* Cd₄HgSeTe₄ (I-4): PET-MAD-S 1.6 (machine-learned potential) shear modulus (Hill average) 12.96 GPa, Young's modulus (Hill average) 35.05 GPa, elastic constant C11 54.17 GPa, elastic constant C12 30.44 GPa, elastic constant C13 34.86 GPa, elastic constant C33 48.57 GPa
* YHBr₂ (P6₃/mmc): rSCAN mean electron effective mass 1.04 electron masses
* monoclinic Ga₂O₃, under uniaxial strain of +2% in the [010] direction, other dimensions fixed: hybrid DFT (HSE06) theoretical band gap 4.0 eV [expt.: unstrained Ga2O3 (beta, monoclinic, C2/m): band gap 4.85 eV]
* Cd₇S₂Se₃Te₂ (R3m): Stillinger-Weber (force field) lowest optical phonon at the zone centre (negative if imaginary) 28.31 cm⁻¹
* CdHg2SnTe4 (I-4): vdW-DF-cx volume 37 Å³ per atom
* ZnAl₂HfO₆ (R3): r²SCAN+D3(BJ)-ATM volume 10 Å³ per atom
* CuSeO₃ (P-1): vdW-DF-cx (remark: not the ground state) largest spin moment on one atom 0.548 μB [expt.: CuSeO3 (monoclinic, P21/c): ordered moment 0.46 μB (for Cu, 1.5 K, neutron diffraction)]
* ThCdNAs (R-3m): TASK hole mass (harmonic mean over directions) 0.495 m_e
* BaSc2Mg (Fm-3m): vdW-DF3-opt2 theoretical band gap 0.0 eV
* GaAl₂P₂Sb (Imm2): DFT (r2SCAN) lowest optical phonon at the zone centre (negative if imaginary) 77.60 cm⁻¹, mean lattice thermal conductivity at 300 K 28.06 W/(m K), mean lattice thermal conductivity at 300 K with a single isotope of each element 28.60 W/(m K)
* InGa₃NAs₃ (Pm): MACE-MPA-0 (machine-learned potential) formation energy -0.2 eV per atom
* CaCo2Ge2 (I4/mmm): PBEsol+U volume 16 Å³ per atom
* Sn₄AsI₃Br₂ (C2/m): DFT (PBEsol) bulk modulus 18 GPa
* Cd₄SbAs₃Br₄ (Cm): HSE06+D3(BJ) (remark: doubtful: it relaxed to a cell whose proportions differ from the given one's by over 8%) volume 29 Å³ per atom
* Na₃GaP₂O₈ (C2/m), cell parameters taken from Na₃InP₂O₈: DFT (PBEsol) (remark: without LO-TO splitting) highest zone-center phonon frequency 1129 cm⁻¹
* Cd₃HgS₄ (P-43m): GLLB-SC theoretical band gap 1.6 eV
* CsSrScI₆ (P312): DFT (r2SCAN) (remark: doubtful) mean electron effective mass 4.30 electron masses
* FeGe₂ (I4/mcm), under 6 GPa pressure: hybrid DFT (HSE06) (remark: doubtful) lowest optical phonon at the zone centre (negative if imaginary) 142.2 cm⁻¹
* CoZn2 (P-3m1): r²SCAN+SOC density of states within about 0.2 eV of the Fermi level 0.669 states/eV per atom, largest spin moment on one atom 1.818 μB, largest orbital moment on one atom, in size 0.066 μB
* Na₆OS₂ (P-3m1): PBEsol+D3(BJ) (remark: doubtful: it includes the strain energy of another functional's geometry) formation energy -1.2 eV per atom
* Ba₂LaBiO₆ (C2/m): DFT (PBEsol) volume 17 Å³ per atom
* Ga₃BP₄ (R3m), uniaxial strain ∥ [0001]: -1%: DFT (PBEsol) lowest optical phonon at the zone centre (negative if imaginary) 66.80 cm⁻¹
* ReAlSn (P4/nmm): PET-OMAD-S (machine-learned potential) volume 16 Å³ per atom
* TiNb (Fd-3m): DFT (PBEsol) density 6.875 g/cm³, mean distance to the nearest neighbour 2.806 Å, lattice constant a 6.479 Å, mean distance from the Ti site to its 8 nearest neighbours 2.806 Å
* Zr₄Ta₃TiGe₄ (I-42m): DFT (r2SCAN) volume 19 Å³ per atom
* Li₂SrSnSe₄ (I-42m): DFT (PBEsol) volume 25 Å³ per atom
* Mn2CoSn (F-43m), -2% biaxial strain in the (111) plane: MS-PBEl density of states within about 0.2 eV of the Fermi level 0.734 states/eV per atom, mean Fermi velocity 3.151 10⁵ m/s, energy relative to the unstrained cell 9.852 meV/atom, mean in-plane stress, positive in tension -4.918 GPa
* CsSrIrH₆ (F-43m): DFT-LDA theoretical smallest direct gap 2.883 eV
* KNaCdO₂ (C2/m): DFT (PBEsol) formation energy -1.2 eV per atom
* BaAgZn₂ (R-3m): OFR2 (remark: doubtful: it includes the strain energy of another functional's geometry) formation energy -0.2 eV per atom
* BiSCl (P6₃mc): DFT-LDA theoretical band gap 1.5 eV [expt.: BiSCl (Pnma): band gap 1.89 eV (experimental value quoted from Springer Materials)]
* Fe₆Pt₄NiPd (I4/mmm): optPBE-vdW net magnetic moment 1.6 μB per atom